hexagonal-diamond Ge (P63/mmc)
functional: HSE06
theoretical E$_g$^dir: 0.320 eV

rhombohedral Sb$_3$GaAlN$_5$ (R3m, No. 160)
functional: PBEsol
remark: without LO-TO splitting
highest optical phonon frequency at Γ: 687 cm⁻¹

cubic InPt$_3$C (Pm$\bar{3}$m, No. 221)
functional: SevenNet-l3i5 (machine-learned potential)
remark: without LO-TO splitting
highest optical phonon frequency at Γ: 96 cm⁻¹

IrPt3 (P4/mmm)
functional: r2SCAN
elastic constant C$_{33}$: 377.1 GPa
elastic constant C$_{44}$: 103.4 GPa
VRH Poisson's ratio: 0.368
longitudinal sound velocity v$_l$ (polycrystalline): 4.365 km/s
transverse elastic wave velocity in the polycrystal: 1.995 km/s
θ$_D$^el: 270.9 K

cubic Lu$_4$C$_3$ (I$\bar{4}$3d, No. 220), in the unit cell of Sc$_4$C$_3$
functional: r2SCAN
nearest-neighbor distance averaged over all atoms: 2.292 Å
average distance from the Lu site to its 3 nearest neighbors: 2.292 Å

tetragonal Mg$_3$Ir$_2$Rh (P4/mmm, No. 123)
functional: MACE-MPA-0 (machine-learned potential)
mean atomic volume: 15.4 Å^3/atom

AlB2-type NbB$_2$ (P6/mmm, No. 191), [11$\bar{2}$0], [0001] shear strain component = +1.2%
functional: r²SCAN+D3(BJ)+SOC
theoretical band gap E$_g$: 0.00 eV
lab value: unstrained NbB2 (P6/mmm): band gap = 0 eV (a metal, no gap)

CaAg2SnTe4 (I-42m)
functional: PBEsol
heat of formation: -0.39 eV per atom